Simulation summary

Formula, Space group, Case, Functional, Remark, Atomic volume [Å^3/atom], measured
Ga₃Ag₅, C2/m, -, hybrid DFT (HSE06), -, 17.3, -
Mo₄NiNb, Cmmm, -, hybrid DFT (HSE06), -, 15.1, -
Al₄As₃Sb, I-42m, -, DFT (r2SCAN), -, 24.4, -
MgPb4S5, R-3m, -, PET-MAD-S 1.6 (machine-learned potential), -, 24.9, -
chalcopyrite MgSiP₂, I-42d, uniaxial [100] strain of +0.5%, DFT (r2SCAN), -, 20.8, unstrained MgSiP2 (I-42d): volume = 20.65 Å³/atom (diffraction)
Al₃Ga₃P₄N₂, P3m1, -, hybrid DFT (HSE06), -, 16.9, -
C₃H₆NSb, C2/c, 1 GPa, MACE-MPA-0+D3(BJ) (machine-learned potential), doubtful: it relaxed to a cell whose proportions differ from the given one's by over 8%, 11.6, "C3H6NSb (C2/c) at ambient pressure: volume = 12.48 Å³/atom (173 K, diffraction)"
C₅H₄O₃, P2₁/c, 6 GPa, r2SCAN+D3(BJ), -, 7.8, "C5H4O3 (P21/c) at ambient pressure: volume = 10.32 Å³/atom (293 K, diffraction)"
Se₂S, P1, (001)-plane biaxial strain: -2.4%, rev-vdW-DF2, -, 27.9, -
TiAl2, I41/amd, +1.5% biaxial strain in the (001) plane, EAM (force field), -, 16.8, unstrained TiAl2 (Cmmm): volume = 16.09 Å³/atom (diffraction)
V2TiZr2N5, R3m, -0.75% uniaxial strain along [0001], DFT (r2SCAN), -, 10.2, -
Co5Ni, Cmmm, +0.8% uniaxial strain along [100], HSEsol, -, 10.9, -
Co6Zn2CdSi3, Cmmm, -, DFT-PBEsol, -, 11.3, -
Ca2MgPt4Ge3, P-4m2, -2% biaxial strain in the (110) plane, PET-OMat-S (machine-learned potential), -, 19.3, -
PbPt₆Ta, P4/mmm, -, DFT-PBEsol, -, 16.2, -
LuMn2Sn2, I4/mmm, -3% biaxial strain in the (100) plane, DFT-PBEsol, not the ground state, 19.8, -
trirutile VTa₂O₆, -, -, PET-OMat-S (machine-learned potential), not the ground state, 12.0, volume = 11.05 Å³/atom (diffraction)
RhNiKCl₆, P-31m, -, r2SCAN+rVV10, -, 24.6, -
AgInSe2, Pm, Pm order with 67% unlike pairs, DFT-PBEsol, -, 27.3, AgInSe2 (I-42d): volume = 27.00 Å³/atom (diffraction)
C₂H₆Hg, P2₁/c, -, r2SCAN+D3(BJ)-ATM, -, 10.8, -
PtTi₂S₆, P-3m1, -, rev-vdW-DF2, -, 18.9, -
Ga₄SeTe₅, Imm2, -, DFT-PBEsol, -, 25.1, -
N, R-3c, -, r2SCAN+D3(BJ), doubtful: two programs disagree under rev-vdW-DF2, 19.2, -
TlHF₂, R-3m, -, DFT (r2SCAN), -, 19.3, -
Mg6Si2NF, Fm-3m, +0.8% biaxial strain in the (111) plane, TPSS, -, 16.0, -
β-GaN, -, -, DFT-PBEsol, -, 11.4, GaN (P63mc): volume = 11.52 Å³/atom (diffraction)
AlTlCs₂Cl₆, Fm-3m, (111)-plane biaxial strain: +1.5%, DFT (r2SCAN), -, 31.5, -
Al₄Ni₂Mn, R-3m, -, DFT (r2SCAN), doubtful, 13.5, -
CdSnMg₂Se₄, C2/m, -, PET-OMat-S+D3(BJ) (machine-learned potential), -, 22.4, -
Cd₃AsCl₃, Pm, -, DFT-PBEsol, -, 31.4, Cd3AsCl3 (Pnma): volume = 26.93 Å³/atom (diffraction)
Ni₅ZrHf₄, P4/mmm, -, DFT (r2SCAN), -, 15.8, -
Mg₂ZnTi, P4/mmm, -, optB86b-vdW, -, 17.8, -